First-principles data

With DFT (r2SCAN), we obtain for Co4P6N12S [I-43m, No. 217] a ΔHf of -0.50 eV atom⁻¹.

With PBEsol against the same mixture, we obtain for Bi2GeTe4 [R-3m] (compare: mixture) a formation energy with respect to competing phases (PBEsol) of -16 meV per atom.

With r2SCAN+rVV10, we obtain for an Ag2ZnTiO4(111) slab [C2/m, No. 12] an ionization potential (semilocal DFT) of 5.58 eV and an EA (semi-local DFT) of 4.24 eV.

Calculations on LaEuAl4 [F-43m] with DFT (r2SCAN) yield a calculated bandgap of 0.00 eV.

Calculations on LaCuSe2 [P21/c, No. 14] with hybrid DFT (HSE06) yield a calculated minimum vertical gap between the valence and conduction bands of 1.74 eV.

Calculations on Cu3Au-type La3In [Pm-3m, No. 221] with DFT-PBEsol yield a calculated bandgap of 0.00 eV. Measurements on it find a band gap of 0 eV (a metal, no gap).

With DFT-PBE, we obtain for a Sr2Pt2Cd(001) slab [Immm, No. 71] an E_surf of 0.64 J/m2.

With RPBE, we obtain for a ScZrNi2Sn2(001) slab [P-4m2, No. 115] a C adsorption energy (RPBE) of 2.37 eV.

With DFT (r2SCAN), we obtain for Li2PdH2 [I4/mmm] a ΔHf of -0.46 eV atom⁻¹.

With r2SCAN, we obtain for ZnTe (P doping 10^18.3/cm³, Cl doping 10^17/cm³, growth temp. 625°C, anion share 0.8) (remark: in holes, at the solubility limit) a log10 of the maximum achievable doping in cm⁻³ of 19.07.

With DFT (r2SCAN), we obtain for LaPtGeSi2 [P4/nmm, No. 129] a ρ of 8.15 g/cm^3, a cohesive energy of the solid of 5.37 eV atom⁻¹ and a density of states at the Fermi energy of 0.175 per eV per atom.

With r2SCAN+rVV10, we obtain for ZnS [P42/mnm, No. 136] a magnetic moment of 0.00 μB per atom.

Calculations on a Ni2CuSb(110) slab [Fm-3m, No. 225] (non-spin-polarized) with DFT (r2SCAN) yield a vacuum work function of 4.66 eV.

Calculations on MgCoAlO4 [Imma, No. 74] with DFT (r2SCAN) yield a ρ of 4.39 g/cm^3, a decomposition energy (negative if stable) of -1 meV per atom and a cohesive energy of the solid of 5.60 eV atom⁻¹.

Calculations on MnIBr [P2221, No. 17] with r2SCAN+rVV10 yield a largest atomic magnetic moment of 4.30 μ_B, a magnetization of 0.00 T and a FM stabilisation energy against the most favourable competing order of -68 meV per magnetic atom.

With B3LYP-D3(BJ), we obtain for the (HF)2(HBr)(CH3OH)(CH3SH) system a maximum H–F bond elongation of 8.50 pm.

Calculations on the (171) surface of PdAl12 [Cmmm] with DFT (r2SCAN) yield a vacuum work function of 4.24 eV.

Calculations on RaBaCu4O4 [I-4m2, No. 119] with DFT (r2SCAN) yield a ΔHf of -1.46 eV atom⁻¹.

Calculations on a HfSiAs(001) slab [P4/nmm, No. 129] with DFT (r2SCAN) yield an E_surf of 0.82 J/m2.

Calculations on the (111) surface of Lu2HgS4 [Pnma] with r2SCAN+rVV10 (remark: perhaps lowered by a distortion) yield an E_surf of 0.91 J/m2.

With DFT (r2SCAN), we obtain for NdNiC2 [Amm2, No. 38] (remark: 4f levels left out) a calculated bandgap of 0.00 eV.

Calculations on diamond (111) terminated with 2/3 H and 1/3 OH under −1% strain with DFT-PBEsol (remark: counted from the hydrogen-terminated face) yield an induced surface stress Δσs of -0.340 N/m.

Calculations on Be2SiO4 [R-3, No. 148] with evGW0 yield a calculated bandgap of 9.82 eV. As measured, it has a band gap of 8.5 eV (single crystal, 300 K, estimate from VUV reflection and luminescence excitation spectra).

With r2SCAN+rVV10, we obtain for a Li2BaI4(001) slab [Pnma, No. 62] an ionization energy of 6.51 eV.